Computed values

With DFT-PBEsol, we obtain for SiAs₂O₇ in P6₃/m a computed band gap of 3.13 eV. With MS2, we obtain for SnS₃ in P4/nmm a computed band gap of 0.00 eV. With DFT-r2SCAN, we obtain for InAl₅P₃Sb₃ in P3m1 (biaxial ε∥ = -1.6%, (0001) plane) a computed band gap of 0.00 eV. Calculations on Y2Ir4InGe3 in P-4m2 with HSEsol yield a computed band gap of 0.00 eV. With HISS, we obtain for Lu₃Co₂Zn in P4/mmm a computed band gap of 0.00 eV. With DFT-HSE06, we obtain for Ni2PdSn2 in P3m1 (+1% biaxial strain in the (0001) plane) a computed band gap of 0.00 eV. Calculations on KYHfTiO₆ in F-43m (at 2 GPa) with QSGW yield a computed band gap of 4.90 eV. Calculations on CIN in R3m with MVS yield a computed band gap of 5.18 eV. With DFT-HSE06, we obtain for MnPtO₃ in R-3 a computed band gap of 2.63 eV. With TPSSh, we obtain for BaZn₂As₂ in P-3m1 ((0001) biaxial strain, ε∥ = +2%, ε⊥ = 0) a computed band gap of 0.66 eV. Experiment gives unstrained BaZn2As2 (tetragonal ThCr2Si2-type (beta), I4/mmm) a band gap of 0.23 eV (ceramic, four-probe dc conductivity). With DFT-HSE06, we obtain for potassium hexafluororuthenate(V) in R-3 a computed band gap of 3.63 eV. With DFT-HSE06, we obtain for titanium carbide in Cmmm a computed band gap of 0.00 eV.